Pt-Fe-Co-Ni compound PtFeCo3Ni3 in P4mm, no. 99, (001) biaxial strain, ε = -1.5%; PBE; magnetic moment: 1.2 Bohr magnetons per atom
cadmium magnesium copper oxide Cd3MgCu2O6 in P31m, no. 157; WC; magnetic moment: 0.2 Bohr magnetons per atom
cubic Laves phase TaCo2, +3.6% uniaxial deformation along [001]; r2SCAN; magnetic moment: 1.1 Bohr magnetons per atom
copper manganese vanadium selenide CuMnV2Se7 in C2, no. 5, in the CuMnV2S7 lattice; PBEsol; magnetic moment: 0.3 Bohr magnetons per atom
spinel ZnCr2Se4; PBEsol; magnetic moment: 0.9 Bohr magnetons per atom; vs lab value: saturation moment per atom = 0.8571 μB (spinel, 2 K, magnetisation)
chromium manganese selenide Cr3MnSe4 in P2/m, no. 10, +3.6% uniaxial deformation along [100]; PBEsol; magnetic moment: 0.1 Bohr magnetons per atom
CaMnSO2 in P4/mmm, no. 123, pressurized to 4 GPa; PBE; magnetic moment: 0.0 Bohr magnetons per atom
manganese palladium cadmium antimonide Mn2PdCdSb2 in R3m, no. 160; PBEsol (remark: not the ground state); magnetic moment: 1.5 Bohr magnetons per atom